Computed values

Q: What does r²SCAN, of the electrons alone, at long wavelengths give for the mercury aluminum sulfide HgAlS2 (P-1, No. 2)?
A: The birefringence δ is 0.405 and the index of refraction (n) is 2.459.

Task: estimate the DFT (r2SCAN) result for the Sc-Zn-Ga compound ScZnGa2 (P4/mmm, No. 123).
Answer: formation energy per atom -0.50 eV per atom

Task: estimate the DFT (r2SCAN) result for PbPO3F (Cc, No. 9).
Answer: ρ_calc 5.91 g/cm³ and energy of cohesion 4.90 eV per atom

Task: estimate the DFT (r2SCAN) result for Na5Li3Nb8O24 (R3).
Answer: static dielectric constant κ 36.3

Task: estimate the DFT (r2SCAN) result for antifluorite Ca2Ge.
Answer: formation energy per atom -0.72 eV per atom

Q: What does r²SCAN+rVV10 give for the lithium lanthanum telluride LiLaTe2 (R-3m, No. 166)?
A: The formation energy per atom is -1.59 eV per atom.

Q: What does r²SCAN with independent particles and HSE06's gap, at 589 nm give for TiO(SO4) (Pnma, No. 62)?
A: The double refraction at 589 nm (if that is longer than the direct-gap wavelength) is 0.161 and the sub-direct-gap refractive index n(589 nm) is 1.92.

Q: What does a calculation of effective masses (r²SCAN on HSE06+D3's structure, without spin-orbit coupling) give for InOI (Pmmn, No. 59)?
A: The minimum eigenvalue of the hole effective-mass tensor is 0.36 m_0, the hole effective mass in the heaviest direction is 33.36 m_0, the VB1–VB2 splitting at the VBM is 0.22 eV, the smallest splitting between the lowest and next conduction bands near the conduction band minimum is 2.08 eV and the closest approach in energy of the top valence band to the next lower band around the VBM is 0.00 eV.

Task: estimate the PBE0 result for TlGeBr2Cl (Cm).
Answer: calculated E_g 3.04 eV

Q: What does DFT (r2SCAN) give for the hafnium zirconium lead carbide Hf3ZrPb2C2 (P3m1, No. 156)?
A: The magnetic moment per atom is 0.00 Bohr magnetons per atom.

Q: What does an independent-particle absorption spectrum (r²SCAN+D3, shifted to HSE06's gap) give for 2H-LiNbS2 (remark: by direct transitions alone, 0.88 eV above the indirect gap)?
A: The absorption onset (α = 1 μm⁻¹) is 2.02 eV.

Q: What does DFT (r2SCAN) give for the potassium aluminum molybdenum oxide KAlMo2O8 (P-3m1, No. 164)?
A: The high-frequency dielectric constant ε_∞ is 2.95, the lowest zone-centre optical mode frequency is 30 1/cm, the wavenumber of the highest vibrational mode at the Brillouin zone center with TO–LO splitting is 1016 1/cm and the average frequency of the IR-active modes is 172 1/cm.

Q: What does DFT-PBEsol give for Ni3SnSbS2 (R-3m, No. 166)?
A: The 300 K nanowire resistivity for a square cross section 8 nm on a side is 29.5 micro-ohm cm.

Q: What does DFT (r2SCAN) give for the niobium cobalt rhodium boride Nb3Co2Rh4B6 (P1, No. 1)?
A: The calculated E_g is 0.00 eV.

Task: estimate the DFT (r2SCAN) result for the titanium vanadium boride TiVB4 (Immm, No. 71).
Answer: formation energy per atom -0.94 eV per atom

Q: What does DFT (r2SCAN) give for the Ni-Pt-Zn compound NiPtZn2 (I4/mmm, No. 139)?
A: The bulk resistivity at room temperature is 3.9 micro-ohm cm.

Q: What does DFT (r2SCAN) give for Ba3AsN (Pnma, No. 62)?
A: The ρ_calc is 5.29 g/cm³, the formation energy with respect to competing phases is 17 meV atom⁻¹ and the energy of cohesion is 3.75 eV per atom.

Q: What does PBEsol, quasi-harmonic to first order give for Mg5Rh8As3 (Pm-3m)?
A: The mean linear thermal expansivity at 300 K calculated with the PBEsol functional is 13.9 10⁻⁶/K, the DFT-PBEsol average linear TEC in the range 300–1000 K is 14.6 10⁻⁶/K, the mode-averaged Grüneisen parameter at 300 K calculated with the PBEsol functional is 2.32 and the isochoric thermal pressure coefficient at 300 K calculated with the PBEsol functional is 6.40 MPa/K.

Q: What does DFT (r2SCAN) give for the lithium magnesium vanadium oxide LiMgVO4 (Cmcm, No. 63)?
A: The static dielectric constant κ is 8.9.
As measured, it has a static permittivity of 9.1 (microwave dielectric measurement).

Task: estimate the r²SCAN+rVV10 result for the lead tin chloride PbSn2Cl6 (Pnma, No. 62).
Answer: orientation-averaged dn/dp 56.73 10⁻³ per GPa, highest photoelastic stress coefficient 38.59 per TPa, maximum M_2 (longitudinal acoustic mode) 215.82 10⁻¹⁵ s³/kg and maximum Brillouin figure of merit n⁷p²/(ρv) 1652 10⁻⁹ m² s/kg

Q: What does DFT (r2SCAN) give for SnWO3F2 (P1)?
A: The mean atomic volume is 15.6 A^3/atom.

Task: estimate the linear response in PBEsol result for the Th-Al compound Th2Al (I4/mcm, No. 140).
Answer: dimensionless e-ph coupling constant 0.56

Task: estimate the r²SCAN with independent particles and HSE06's gap, at 589 nm result for KHg2InO4 (C2/m) (gap: HSE06, wavelength: 589, thickness: 500).
Answer: sub-direct-gap refractive index n(589 nm) 2.07 and double refraction at 589 nm (if that is longer than the direct-gap wavelength) 0.404

Task: estimate the r²SCAN+rVV10 result for BaZr2SbTe5 (Imm2).
Answer: formation energy per atom -0.96 eV per atom

Q: What does a calculation of masses (PBEsol's bands fitted to HSE06's, without spin-orbit coupling) give for LiSiS (P-3m1)?
A: The assured DOS mass m_d* for electrons from HSE06 is 0.41 m_0.

Task: estimate the DFT (r2SCAN) result for corundum-type In2O3 (R-3c).
Answer: calculated E_P at the smallest direct gap 0.00 eV

Task: estimate the DFT (r2SCAN) result for Li2SiF6 (P312, No. 149) (remark: without LO-TO splitting).
Answer: maximum zone-center phonon frequency (no LO-TO splitting) 721 1/cm

Q: What does DFT (r2SCAN) give for the holmium titanium tantalum oxide HoTiTaO6 (Pna2_1, No. 33) (remark: without LO-TO splitting)?
A: The maximum zone-center phonon frequency (no LO-TO splitting) is 860 1/cm.

Task: estimate the DFT (r2SCAN) result for Na3Tb(BO3)2 (P2_12_12_1, No. 19) (remark: 4f moments left out).
Answer: magnetic moment per atom 0.00 Bohr magnetons per atom

Task: estimate the DFT (r2SCAN) result for the yttrium zirconium hydride YZr2H3 (P4/nmm, No. 129).
Answer: formation energy per atom -0.48 eV per atom

Task: estimate the optB86b-vdW result for the indium bromide InBr (P4/nmm, No. 129).
Answer: calculated E_g 1.01 eV
Measurements on InBr (Cmcm) find a band gap of 2.13 eV (single crystal, 2 K, wavelength-modulated absorption).

Task: estimate the DFT (r2SCAN) result for thortveitite-type In2Ge2O7 (C2/m).
Answer: electronic part of the relative permittivity at the r²SCAN level 3.59